Simulation summary

[HSE06] Pt₃ZrO [Pm3̄m, no. 221]: volume = 15.6 Å³ per atom
[PET-OMAD-S (machine-learned potential)] Zr₄MoN₄ [I4/m, no. 87]: volume = 12.4 Å³ per atom
[PET-MAD-S 1.6 (machine-learned potential)] ordered Hf₀.₂₅Ti₀.₇₅O₂ [Immm, no. 71], -0.8% axial strain in the [100] direction: volume = 10.9 Å³ per atom
[AM05] Sr₂NiPt₃Si₄ [P4̄m2, no. 115]: volume = 17.5 Å³ per atom
[r²SCAN] Cu2HgAl2S5 [Cm]: volume = 19.7 Å³ per atom
[r2SCAN+SOC] MgTe [P4₂/mnm, no. 136]: volume = 35.2 Å³ per atom; vs lab value: MgTe (P63mc): volume = 32.42 Å³/atom (diffraction)
[r²SCAN] La₄Ni₃O₈ [I4/mmm, no. 139]: volume = 13.5 Å³ per atom; vs lab value: volume = 13.72 Å³/atom (diffraction)
[PBEsol] Ag2ScAlS2Te2 [C2]: volume = 26.0 Å³ per atom
[PET-OMAD-S+D3(BJ) (machine-learned potential)] AuCl₃ [P2₁/c, no. 14]: volume = 23.7 Å³ per atom; vs lab value: volume = 26.81 Å³/atom (diffraction)
[HSE06] HfSi₆C₇ [Imm2, no. 44]: volume = 11.0 Å³ per atom
[HSE06] NiPd₂CuSn₄ [C2/m, no. 12]: volume = 18.9 Å³ per atom
[r²SCAN] MnCo₄In₃ [R3̄m, no. 166], +0.5% (0001) biaxial strain (remark: doubtful): volume = 14.4 Å³ per atom
[PET-OMAD-S (machine-learned potential)] Zr₂IrRu₃ [R3̄m, no. 166]: volume = 16.1 Å³ per atom
[HSE06] stannite Cu₂ZnGeS₄, +2% axial strain in the [001] direction: volume = 18.8 Å³ per atom
[PBEsol] Ti₂Fe₂In [P4/mbm, no. 127]: volume = 14.7 Å³ per atom
[PBEsol] Co4N [Pm-3m], +2.25% biaxial strain in the (001) plane: volume = 10.3 Å³ per atom
[PET-OMAD-S (machine-learned potential)] Ga₄N₃P [R3m, no. 160], at p = 8 GPa: volume = 12.6 Å³ per atom
[rev-vdW-DF2] CF₅NS₂ [P1̄, no. 2], at p = 4.5 GPa: volume = 12.2 Å³ per atom; vs lab value: CF5NS2 (P-1) at ambient pressure: volume = 15.72 Å³/atom (diffraction)
[rev-vdW-DF2] SnBiS [C2/m, no. 12], at p = 6 GPa: volume = 26.1 Å³ per atom
[PBEsol] HfRhCoGa [F4̄3m, no. 216]: volume = 14.4 Å³ per atom
[PBEsol] ordered TiTe₀.₅Se₀.₅ [P6̄m2, no. 187]: volume = 18.3 Å³ per atom
[SevenNet-l3i5 (machine-learned potential)] Rb₃SbF₆ [R3, no. 146]: volume = 22.0 Å³ per atom
[MACE-MPA-0 (machine-learned potential)] TmCsTe₂ [R3̄m, no. 166]: volume = 39.3 Å³ per atom
[PBEsol] La3Mg4Lu [P4/mmm]: volume = 28.5 Å³ per atom
[r2SCAN+rVV10] Ti₂Ru₂CoCuAl₂ [P4̄m2, no. 115], P4̄m2 ordered phase, 67% dissimilar pairs: volume = 13.2 Å³ per atom
[PBEsol] delafossite CuFeO₂ [R3̄m, no. 166] (remark: doubtful: it relaxed to a cell whose proportions differ from the given one's by over 8%): volume = 9.7 Å³ per atom; vs lab value: volume = 11.41 Å³/atom (diffraction)
[PET-OMat-S (machine-learned potential)] ordered TiIn₀.₈Ga₀.₂ [P4/mmm, no. 123], +3% axial strain in the [110] direction: volume = 18.7 Å³ per atom
[r²SCAN] SnGe5 [Cm], at 0.5 GPa: volume = 24.5 Å³ per atom
[PET-OMat-S (machine-learned potential)] Cr3Si-type Nb₃Si, -2.25% (001) biaxial strain: volume = 16.5 Å³ per atom; vs lab value: unstrained Nb3Si (Pm-3m): volume = 18.79 Å³/atom (diffraction)
[HSE06+D3(BJ)] h-W₂N₃, at p = 1.5 GPa: volume = 10.5 Å³ per atom
[rigid-ion Morse (force field)] A-Gd₂O₃, +0.5% (101̄0) biaxial strain: volume = 14.9 Å³ per atom; vs lab value: unstrained Gd2O3 (Ia-3): volume = 15.70 Å³/atom (diffraction)
[HSE06] BaPtO₃ [P6₃/mmc, no. 194]: volume = 15.3 Å³ per atom